As measured, unstrained WSe2 (2H, P63/mmc) has a band gap of 1.2 eV (bulk, indirect). Within GW (G0W0 from PBEsol), 2H-WSe₂ (under biaxial strain of +2.4% in the (0001) plane) is found to have a calculated E_gap of 1.2 eV.
FeAlF5 (space group Immm) was studied in vdW-DF2, where its magnetic moment per atom equals 0.6 μ_B/atom.
Within PBEsol, ordered Sc₀.₅In₀.₅N (space group P4/mmm) is found to have a hole effective mass (harmonic mean over directions) of 0.508 m_0, a GH of 121.1 GPa, a Hill-averaged Young's modulus of 300.8 GPa, a single-crystal elastic constant C11 of 383.2 GPa and a single-crystal elastic constant C12 of 82.30 GPa.
RuH3 (space group R-3c) was studied in r2SCAN, where its average DOS within approximately ±0.4 eV of the Fermi level equals 0.274 states/eV per atom, its spin polarization near EF equals -63.58 % and its maximum spin magnetic moment on a single atom equals 0.492 Bohr magnetons.
Mn₆IrPt (space group P6̄m2) (under biaxial strain of +0.5% in the (0001) plane) was studied in vdW-DF-C09 (remark: doubtful: it includes the strain energy of another functional's geometry), where its energy relative to the unstrained structure equals 5.547 meV/atom.
In₂GaSb₂As (space group Imm2) was studied in r2SCAN, where its B0 equals 50 GPa.
Experiment gives PbS (Fm-3m) a volume of 26.15 Å³/atom (diffraction). Within PBEsol, PbS (space group F-43m) is found to have a volume of 35 Å³ per atom.
RuCo₄Si₁₀ (space group C2/m) was studied in PBE, where its volume equals 13 Å³ per atom.
HfPdSe₄ (space group P2/m) was studied in rev-vdW-DF2, where its minimum first-shell coordination distance d_min of Pd equals 2.551 Å and its longest Pd–X distance (X = first-shell neighbor) equals 2.612 Å.
Within SevenNet-0 (machine-learned potential), YReRu₂Si₂ (space group Cmmm) (uniaxial strain ∥ [100]: +2%) is found to have an energy relative to the unstrained structure of 2.449 meV/atom and an axial stress under uniaxial loading (tensile positive) of 2.357 GPa.
Within PET-MAD-S 1.6 (machine-learned potential), GeSi₅ (space group P3m1) (at a pressure of 2 GPa) (remark: without LO-TO splitting) is found to have a highest Γ-point phonon frequency of 515 cm-1.
Within r2SCAN, Li₄AsCl (space group R3̄m) is found to have a calculated E_gap of 0.8 eV.